Ta₅Al₃ (Fmmm, #69), V_Al⁰ defect (9-fold site), supercell of 32 atoms, under aluminum-rich conditions; PBEsol; formation enthalpy 2.59 eV
Nb4WMo3 (P4/mmm), Mn substituting for Mo (site 1 of 2), 1 in 12; PET-OMat-S (machine-learned potential); energy of substitution 0.15 eV
VRuCoSi₃ (R3m, #160); AM05; D(E) averaged from about 0.4 eV below to about 0.4 eV above E_F 0.616 states/eV per atom
CoPTe (110) (P2₁/c, #14), 12.2 Å thin film; WC (remark: doubtful: it includes the strain energy of another functional's geometry); surface energy γ 1.33 J m⁻²
FeF₂ (iron(II) fluoride) (C2/m, #12); LDA (remark: not the ground state; doubtful: it includes the strain energy of another functional's geometry); E_form -1.92 eV per atom [experimental value: FeF2 (P42/mnm): formation enthalpy -706 kJ/mol (298 K)]
Sr2Pd (Pnma); r2SCAN; E_form -0.42 eV per atom
CaV₂O₅ (P2₁/m, #11), P_O defect (next to 3 V), substitution level 1/20; HSE06; a 5.148 Å; b 3.542 Å; lattice parameter c 11.65 Å; average distance from the impurity site to the 3 nearest atoms 2.313 Å; change in average atomic volume 5.124 %
In3AlSb4 (P3m1), (11-20) surface, 4.5 Å film; MS-B86bl (remark: doubtful: it includes the strain energy of another functional's geometry); surface energy γ 0.30 J m⁻²
ScI3 (R-3); MACE-MPA-0+D3(BJ) (machine-learned potential); E_form -1.62 eV per atom [experimental value: formation enthalpy -531.7 kJ/mol (298 K)]
ScGaN₂ (010) (Cm, #8), 6.7 Å thin film; SG4; ionization potential 4.14 eV
ZrTiSi (P4/nmm, #129); r2SCAN; E_form -0.82 eV per atom
Ag₄Mn₃Te₈ (R3̄m, #166), Bi_Mn defect, substitution level 1/6; LDA (remark: doubtful: it includes the strain energy of another functional's geometry); energy of substitution 0.47 eV
SrPdAuSn₂ (Cmme, #67); PBEsol; D(E) averaged from about 0.4 eV below to about 0.4 eV above E_F 0.424 states/eV per atom
FePt₄Ni₄ (I4/mmm, #139); WC; D(E) averaged from about 0.2 eV below to about 0.2 eV above E_F 0.930 states/eV per atom; spin polarisation near the Fermi level -35.10 %; maximum site-projected spin moment 2.989 μB
C (carbon) (Fd3̄m, #227), Br_C defect, substitution level 1/54; HSE06; theoretical largest eigenvalue gap in the neighborhood of the Fermi level 2.563 eV; theoretical energy of the lowest unoccupied state relative to the highest occupied state 0.000 eV [experimental value: undoped C (diamond, Fd-3m): band gap 5.3 eV (300 K)]
HfTi₃Al₂ (P3̄m1, #164); N12; D(E) averaged from about 0.4 eV below to about 0.4 eV above E_F 1.046 states/eV per atom
PbCdHg₂Se₄ (I4̄2m, #121); PBEsol; harmonic mean of the directional hole effective masses 0.768 mₑ; shear modulus (VRH average) 4.83 GPa; modulus of elasticity (Hill average) 13.99 GPa; elastic stiffness c11 53.72 GPa; elastic stiffness c12 43.77 GPa; elastic stiffness c13 41.76 GPa
Cd2Zn3S2Te3 (R3m), (11-20) surface, 6.3 Å film; PBEsol; surface energy γ 0.29 J m⁻²
CrSeI (P2₁/m, #11), Sb_Se defect, substitution level 1/8; LDA (remark: doubtful); energy of substitution 1.83 eV
Ti₃Mn₅In (Imm2, #44); MACE-MPA-0 (machine-learned potential); bulk modulus B 98 GPa
Pd7Cu5, (100) film, about 7 Å thick ({10-10} on the underlying hexagonal axes), with Li for the outermost Cu; HSE06; WF 4.25 eV
Ti5WRu4 (P4/mmm), (110) surface, 8.6 Å film; PBEsol; theoretical energy band gap 0.00 eV
SnGe₄Si₉ (R3m, #160), V_Ge⁰ defect (next to 1 Ge and 3 Si), pure-element reservoirs, 42-atom supercell; PBEsol; formation enthalpy 2.24 eV
NaO₃ (sodium ozonide) (Imm2, #44), (010) face, 8.1 Å thin film; vdW-DF; WF 5.36 eV
Al₄N₃P (112̄0) (P3m1, #156), 6.5 Å thin film; optB88-vdW (remark: doubtful: it includes the strain energy of another functional's geometry); surface energy γ 1.14 J m⁻²
TiNb3 (P4/mmm); rVV10; D(E) averaged from about 0.4 eV below to about 0.4 eV above E_F 1.575 states/eV per atom
LiNbO3-type zinc metagermanate, As_Ge defect, substitution level 1/8; r2SCAN; cell spin magnetic moment 0.926 μB; maximum site-projected spin moment 0.193 μB
Y₃RuAl₃Sn₂ (P31m, #157), V_Sn⁰ defect, pure-element reservoirs, 27-atom supercell; rev-vdW-DF2 (remark: doubtful: it includes the strain energy of another functional's geometry); formation enthalpy 2.25 eV
SrSi2-type barium disilicide, Mg_Si defect, substitution level 1/16; PBEsol; energy of substitution 0.64 eV
Ni₃Cu₂Ga (100) (Cmmm, #65), 5.5 Å thin film; PBEsol (remark: doubtful); D(E) averaged from about 0.2 eV below to about 0.2 eV above E_F 0.978 states/eV per atom
beta-tellurium trioxide; HISS; theoretical energy band gap 3.85 eV [experimental value: band gap 3.25 eV (VF3-type rhombohedral (phase I, beta-TeO3), powder)]
Ta₂NbW₃ (Cmmm, #65), W_Ta⁰ defect (site 2 of 3), periodic cell with 36 atoms; LDA; D(E) averaged from about 0.4 eV below to about 0.4 eV above E_F 0.662 states/eV per atom